Compound	Symmetry	Case	Theory	Calculated E_gap [eV]	experiment
AlRh₂Sc	P4/mmm	-	r2SCAN+rVV10	0.00	-
TiPdSi	F-43m	on the lattice of HfPdSi	GW (G0W0 from PBEsol)	0.81	-
ordered Sc₀.₅Ga₀.₅N	R-3m	at 16 GPa	DFT (LDA)	1.29	-
antifluorite Li2Se	Fm-3m	-	DFT-HSE06	3.84	-
Tc	Fm-3m	-	LDA (VWN)	0.00	Tc (hcp, P63/mmc): band gap = 0 eV (a metal, no gap)
NaCl-type CaSe	-	(001) biaxial strain, ε∥ = -3%, ε⊥ = 0	PBE0	3.44	unstrained CaSe (NaCl type, Fm-3m): band gap = 3.85 eV (single crystal, 2 K, indirect, X conduction band to Gamma valence band)
NiSi3P4	I-42m	+2% biaxial strain in the (001) plane	GW (G0W0 from PBE)	0.38	-
cubic BP	-	at 3 GPa	DFT-HSE06	1.98	BP (F-43m) at ambient pressure: band gap = 2.1 eV
AlP	F-43m	lattice parameters set to AlAs values	SCAN	2.09	unstrained AlP (F-43m): band gap = 2.45 eV (300 K, indirect absorption edge)
CaGaHSi	P3m1	-	DFT-HSE06	0.62	-
zinc blende CdTe	F-43m	-	DFT-PBE	0.59	band gap = 1.5 eV (bulk)
anti-La2O3-type Mg₃Sb₂	-	at 2 GPa	GW (G0W0 from PBE)	0.51	Mg3Sb2 (P-3m1) at ambient pressure: band gap = 0.82 eV (0 K)